Simulation summary

Task: estimate the GGA-PBEsol result for a neutral Se monovacancy (site 1 of 2) in HfInSe₂ [R3m] (28-atom cell).
Answer: density of electronic states g(E) within roughly 0.4 eV on either side of the Fermi level 0.458 states/eV per atom

Q: What does GGA-PBEsol give for a neutral Si monovacancy in TaNb₂Si₂ [P4/mbm] (30-atom cell, from the pure elements)?
A: The defect formation energy is 2.23 eV.

Q: What does HSE give for PdNi₂Si₄(112̄0) surface [R3̄m] (9.1 Å film)?
A: The calculated Eg is 0.00 eV.

Task: estimate the r2SCAN+SOC result for CaMgBi(100) surface [I4/mmm] (9.0 Å film) (remark: doubtful: it includes the strain energy of another functional's geometry).
Answer: surface energy per unit area 0.74 J m-2

Task: estimate the GGA-PBEsol result for CdSnWO₆ [P4₂nm].
Answer: C13 126.4 GPa, C33 342.5 GPa, C44 49.98 GPa, polycrystalline Poisson's ratio ν (Hill average) 0.336, vL (polycrystal) 5.874 km/s and shear sound speed (polycrystalline) 2.917 km/s

Q: What does PET-MAD-S 1.6 (machine-learned potential) give for BaSrPbF₆ [Imm2]?
A: The enthalpy of formation is -3.69 eV per atom.

Task: estimate the r²SCAN result for BaPt2As2 [I4/mmm].
Answer: enthalpy of formation -0.86 eV per atom

Q: What does MACE-MPA-0+D3(BJ) (machine-learned potential) give for K2CuAuCl2Br4 [I4/mmm]?
A: The volume is 29.0 Å3/atom.

Task: estimate the r²SCAN result for a neutral Ba monovacancy in Ba₃Au₄ [R3̄] (28-atom cell).
Answer: density of electronic states g(E) within roughly 0.4 eV on either side of the Fermi level 0.471 states/eV per atom

Q: What does GGA-PBEsol give for ZnGePAs(010) surface [Cc] (15.7 Å film)?
A: The calculated Eg is 0.47 eV.

Q: What does GGA-PBEsol give for Ba₂SeTe(010) surface [Pmmn] (6.8 Å film)?
A: The ionization potential (IP) is 4.19 eV.

Task: estimate the r²SCAN result for an As substitutional on Mg in wurtzite-derived MgGeN₂ (25% As).
Answer: unit cell dimension a 5.597 Å, cell parameter along the b axis 6.622 Å, c-axis lattice parameter 5.301 Å and relative change in mean atomic volume 4.526 %

Q: What does r²SCAN give for Ca₂IrZn₆ [P3̄m1]?
A: The density of electronic states g(E) within roughly 0.4 eV on either side of the Fermi level is 0.349 states/eV per atom.

Task: estimate the GGA-PBEsol result for a Ti substitutional on In in InAl₂BN₄ [P4̄2m] (1 in 8) (remark: doubtful: the moment doesn't fit the electron count, so bands are partly filled on this k-mesh).
Answer: net μ_spin per cell 0.704 μB and max. atomic spin moment ms 0.029 μB

Task: estimate the r2SCAN+SOC result for the (110) surface of MoCu4 [I4/mmm] (3.6 Å film) (remark: doubtful: it includes the strain energy of another functional's geometry).
Answer: surface energy per unit area 1.90 J m-2

Q: What does LDA give for Ga2AlN3 [Pm]?
A: The calculated largest energy gap near the Fermi level is 2.556 eV and the calculated ε(lowest unoccupied) − ε(highest occupied) is 2.556 eV.
As measured, Ga2AlN3 (alloy, P63mc) has a band gap of 4.09 eV (film, photoluminescence peak).

Q: What does r²SCAN give for a (100) thin film of V₂WSi₂ (about 10 Å thick (on the ordered crystal's own axes), with Ta for the outermost V)?
A: The work function Φ is 4.38 eV.

Task: estimate the r²SCAN result for a neutral Ni monovacancy (site 1 of 4) in FeNi₉Zn₂ [P4/mmm] (48-atom cell, from the pure elements).
Answer: defect formation energy 1.84 eV

Q: What does GGA-PBEsol give for Cs₂AgAuTe₂(112̄0) surface [P6̄m2] (9.5 Å film)?
A: The calculated minimum direct band gap is 1.500 eV.

Q: What does r²SCAN give for U₂Pt₂In(100) surface [P4/mbm] (3.8 Å film) (remark: not the ground state; doubtful: it includes the strain energy of another functional's geometry)?
A: The surface energy per unit area is 1.58 J m-2.

Q: What does r2SCANh give for a Ni substitutional on Ga (site 2 of 2) in beta-Ga₂Se₃ [Cc] (1 in 12)?
A: The calculated largest energy gap near the Fermi level is 0.733 eV, the calculated ε(lowest unoccupied) − ε(highest occupied) is 0.638 eV, the net μ_spin per cell is 3 μB and the max. atomic spin moment ms is 1.536 μB.
In experiments on undoped Ga2Se3 (β, Cc), the band gap is 1.98 eV (300 K, indirect, optical absorption).

Task: estimate the GGA-PBEsol result for MgPd₅Ag₄(110) surface [P4/mmm] (8.9 Å film).
Answer: work function Φ 4.74 eV

Q: What does r2SCAN+SOC give for Ta₃Ru(110) surface [Fm3̄m] (4.5 Å film) (remark: doubtful: it includes the strain energy of another functional's geometry)?
A: The surface energy per unit area is 2.61 J m-2.

Task: estimate the r²SCAN result for a neutral W monovacancy (next to 4 Ta, 3 Ti and 1 W) in TiTaW₂ [P3̄m1] (36-atom cell).
Answer: average outward breathing displacement of the defect's nearest neighbours -0.065 Å and largest displacement magnitude among host-lattice atoms 0.093 Å